Computed values

| crystal | symmetry | case | functional | remark | result | observed |
|---|---|---|---|---|---|---|
| orthorhombic NdFeO3 | - | (121) facet | r²SCAN+U | 4f levels left out | ionization energy 5.81 eV | - |
| high-temperature hexagonal BaAl2O4 | - | - | diffusion Monte Carlo on cohesion (with LDA's fixed nodes) | - | cohesive energy by diffusion Monte Carlo 6.24 eV per atom | - |
| K3AlO3 | C2/m, #12 | - | r2SCAN meta-GGA | - | volume 17.1 Å³/atom | - |
| Ti3Ge | I-4, #82 | - | r2SCAN meta-GGA | - | density 5.36 g/cm³; energy above competing phases 16 meV/atom; cohesive energy 4.97 eV/atom; states at Fermi level 0.82 per eV per atom | - |
| Sr2CdTeO6 | P21/c | - | HSEsol | - | calculated least direct gap 3.78 eV; density 6.36 g/cm³; energy above competing phases -30 meV/atom | band gap = 3.8 eV (powder, diffuse reflectance) |
| D03 Fe3Ga | Fm-3m | - | PBEsol+DMFT at 600 K with a fixed double counting, paramagnetic | - | paramagnet's gap by DMFT 0.0 eV; largest instantaneous local moment along one axis by DMFT 2.63 μB; paramagnet's largest lasting local moment along one axis by DMFT 2.35 μB | - |
| anti-La2O3-type Mg3N2 | - | - | r2SCAN meta-GGA | - | bulk modulus 119 GPa | - |
| MgAl2SiN4 | I-42m, #121 | - | r2SCAN meta-GGA | - | electronic permittivity by r2SCAN 4.22 | - |
| KSbS2 | C2/c, #15 | - | diffusion Monte Carlo on cohesion (with LDA's fixed nodes) | - | cohesive energy by diffusion Monte Carlo 3.19 eV per atom | - |
| Fe2Co13 | P-1, #2 | - | r²SCAN+DMFT at 600 K with a fixed double counting | - | magnetic ions' share of the states at the poorer edge of the gap by DMFT, taken as 0 if there is no gap or a wide band sets it 0.00 %; mean lasting moment of the Fe atoms by DMFT 1.56 μB | - |
| Ba3Hf2O7 | I4/mmm, #139 | - | HSE06 hybrid DFT | - | net magnetic moment 0.00 μB/atom | - |
| In3VO6 | Ia-3, #206 | double counting: following, bands: r2scan, kelvin: 600 | r²SCAN+DMFT at 600 K, paramagnetic | - | gap of the paramagnet by DMFT 1.23 eV; paramagnet's largest lasting local moment along one axis by DMFT 1.96 μB; largest instantaneous local moment along one axis by DMFT 2.13 μB | - |
| ZrB | R-3m, #166 | - | r2SCAN meta-GGA | - | formation energy -0.76 eV/atom | - |
| SrCaFe4O7 | Cc, #9 | - | the RPA on the spins' coupling (on r²SCAN+U's orbitals) | - | lead of parallel spins by the RPA -121 meV per magnetic atom | - |
| NiRhP | P4/nmm | - | r2SCAN meta-GGA | - | bulk modulus 238 GPa | - |
| Ba2FeO4 | P21/c | - | r2SCAN meta-GGA | - | shear modulus 30 GPa; Young's modulus 79 GPa | - |